Computed values

Si₂Sr (space group P4₁32) (-4.5% biaxial strain in (111), no Poisson relaxation) was studied in r²SCAN, where its mean nearest-neighbour (NN) spacing equals 2.580 angstrom, its shortest Sr–neighbor distance in the first coordination shell equals 3.107 angstrom and its longest Sr bond length in the first coordination shell equals 3.370 angstrom.
O₆Pb₂TiZr (space group R3m) (-1% biaxial strain parallel to (0001)) was studied in LDA, where its average electron effective mass equals 1.20 m₀.
GaHgOs₂Zn₄ (space group R3̄m) was studied in PET-OMAD-S (machine-learned potential) (remark: without LO-TO splitting), where its maximum zone-center phonon frequency (no LO-TO splitting) equals 203 cm-1.
Within PBEsol, AlF₅Mn (space group Cmcm) (FM spin arrangement) is found to have a V/N of 12 Å³ per atom. When AlF5Mn (Cmcm) is measured, the volume is 12.03 Å³/atom (diffraction).
Within PBE, CoCuNi₂ (space group Cmmm) is found to have a calculated electronic band gap of 0.0 eV.
GeH₂O₄Pb (space group I4̄2d) was studied in PBEsol, where its ΔEf equals -1.4 eV per atom.
Within r²SCAN, α′-Ga₂S₃ (space group Cc) is found to have a minimum optical phonon frequency ω_min at the Γ point (imaginary modes negative) of 73.90 cm-1.
Within PBEsol, SnGeTe2 (space group Imma) is found to have a total energy with respect to the R3̄m-ordered phase of 13.04 meV atom⁻¹.
Within LDA, Ga₂InN₃ (space group I4̄m2) (under uniaxial strain of -2% in the [001] direction) is found to have an average electron effective mass of 0.09 m₀.
Within PBE+D3, rock salt MgS (space group Fm3̄m) is found to have a calculated electronic band gap of 2.8 eV.
WC-type NbN (space group P-6m2) (on the lattice of WN) was studied in PBEsol, where its calculated electronic band gap equals 0.0 eV. Experimentally, unstrained NbN (phase not stated) has a band gap of 0 eV (a metal, no gap).
Within PBE, CoPtSi₄ (space group P4/mmm) is found to have a ρ_calc of 7.012 g/cm³, a mean nearest-neighbour (NN) spacing of 2.364 angstrom, a lattice constant a of 3.850 angstrom, a unit-cell parameter c of 5.855 angstrom and an avg. NN distance at the Pt site (8 neighbors) of 2.506 angstrom.
Within PET-OMat-S (machine-learned potential), CdSe₂Zn (space group P3m1) is found to have a V/N of 27 Å³ per atom.
Within PW91, O₂PbSTi (space group P4mm) (at a pressure of 5 GPa) (remark: doubtful) is found to have an average electron effective mass of 0.84 m₀.
CoLiOSe (space group R3m) was studied in PBE+U, where its average electron effective mass equals 2.25 m₀.
Within LDA, Cs₂F₆FeNa (space group Fm3̄m) (remark: doubtful) is found to have an average electron effective mass of 7.59 m₀.